{"compound": "ZrAuAl", "space_group": "P63/mmc", "system": "-3% uniaxial strain along [11-20]", "method": "r2SCAN", "near-Fermi-level density of states (DOS, window half-width ≈ 0.2 eV) [states/eV per atom]": 0.510, "E(ε) − E(0) [meV per atom]": 9.363, "σ (uniaxial, tension positive) [GPa]": -5.863}
{"compound": "Ta2V3Fe", "space_group": "No. 166", "method": "LDA", "near-Fermi-level density of states (DOS, window half-width ≈ 0.2 eV) [states/eV per atom]": 0.896}
{"compound": "ScNiC2", "space_group": "No. 38", "system": "using the LaNiC2 cell parameters", "method": "LDA", "near-Fermi-level density of states (DOS, window half-width ≈ 0.2 eV) [states/eV per atom]": 0.409, "average vF [10⁵ m/s]": 3.074}
{"compound": "NbIrP", "space_group": "No. 189", "system": "using the ZrIrP cell parameters", "method": "PBEsol", "near-Fermi-level density of states (DOS, window half-width ≈ 0.2 eV) [states/eV per atom]": 0.674}
{"compound": "IrNi", "space_group": "No. 59", "method": "BEEF-vdW", "near-Fermi-level density of states (DOS, window half-width ≈ 0.2 eV) [states/eV per atom]": 1.344, "average vF [10⁵ m/s]": 2.648}
{"compound": "Ta2Mo", "space_group": "No. 123", "method": "optB88-vdW", "near-Fermi-level density of states (DOS, window half-width ≈ 0.2 eV) [states/eV per atom]": 0.945}
{"compound": "PdInSb", "space_group": "No. 129", "method": "OFR2", "near-Fermi-level density of states (DOS, window half-width ≈ 0.2 eV) [states/eV per atom]": 0.419}
{"compound": "nickel disilicide", "space_group": "No. 225", "system": "ε_[110] = +2%, uniaxial", "measured": "unstrained NiSi2 (Fm-3m): plasma energy = 4.6 eV (Drude fit to optical constants)", "method": "r2SCAN", "near-Fermi-level density of states (DOS, window half-width ≈ 0.2 eV) [states/eV per atom]": 0.272, "average vF [10⁵ m/s]": 6.594, "direction-averaged Drude plasma frequency [eV]": 5.340, "direction-averaged resistivity scaling figure of merit (ρ0λ) [10⁻¹⁶ Ω m²]": 13.96, "E(ε) − E(0) [meV per atom]": 1.913, "σ (uniaxial, tension positive) [GPa]": 2.954}
{"compound": "TiNi4Al5", "space_group": "No. 123", "method": "HSE06", "near-Fermi-level density of states (DOS, window half-width ≈ 0.2 eV) [states/eV per atom]": 0.331}
{"compound": "LaMg6In2", "space_group": "No. 123", "system": "using the SrMg6In2 cell parameters", "method": "PBEsol+U", "near-Fermi-level density of states (DOS, window half-width ≈ 0.2 eV) [states/eV per atom]": 0.457}
{"compound": "IrAl7", "space_group": "No. 65", "method": "HSE06", "near-Fermi-level density of states (DOS, window half-width ≈ 0.2 eV) [states/eV per atom]": 0.262}
{"compound": "Ti4GeC2Sb", "space_group": "No. 187", "method": "optB88-vdW", "near-Fermi-level density of states (DOS, window half-width ≈ 0.2 eV) [states/eV per atom]": 0.597}
{"compound": "TiMo2", "space_group": "No. 65", "method": "LAK", "near-Fermi-level density of states (DOS, window half-width ≈ 0.2 eV) [states/eV per atom]": 1.095}
{"compound": "Ti4AuInC2", "space_group": "No. 187", "method": "PBEsol", "remark": "doubtful: the average over energy may be far from the value at the Fermi level itself, and can even change the other way", "near-Fermi-level density of states (DOS, window half-width ≈ 0.2 eV) [states/eV per atom]": 0.677}
{"compound": "HfGaZn", "space_group": "No. 74", "method": "SG4", "near-Fermi-level density of states (DOS, window half-width ≈ 0.2 eV) [states/eV per atom]": 0.556}
{"compound": "A15 V3Sn", "space_group": "Pm-3n", "system": "-0.5% biaxial strain in the (001) plane", "method": "r2SCAN+SOC", "near-Fermi-level density of states (DOS, window half-width ≈ 0.2 eV) [states/eV per atom]": 1.398, "E(ε) − E(0) [meV per atom]": 0.707, "mean biaxial stress (tension positive) [GPa]": -1.400}